First-principles data

TiTe$_3$O$_8$ (titanium tellurite) in No. 206; HSE06+D3; formation energy: -1.56 eV atom⁻¹
RuTe$_2$ (ruthenium ditelluride) in No. 62; a learned potential, on a structure that the potential relaxed and DFT didn't; volume after relaxation with a machine-learning interatomic potential instead of DFT: 22.85 Å³ per atom; MLIP formation energy (MLIP-relaxed structure, no DFT relaxation): -0.359 eV atom⁻¹; MLIP energy above competing phases (MLIP-relaxed structure, no DFT relaxation): 87 meV atom⁻¹ [experimental value: RuTe2 (Pa-3): formation enthalpy -121.1 kJ/mol, or -0.4184 eV/atom (powder, 298.15 K, Knudsen effusion mass spectrometry at 860-1030 K); RuTe2 (Pnnm): volume 22.66 Å³/atom (diffraction)]
Sr$_{21}$La$_6$O$_{26}$ in No. 225; DFT-r2SCAN; modulus of rigidity: 60 GPa; modulus of elasticity: 150 GPa
CaCo$_3$Ti$_4$O$_{12}$ in No. 146; r2SCAN+U; V/N: 10.3 Å³ per atom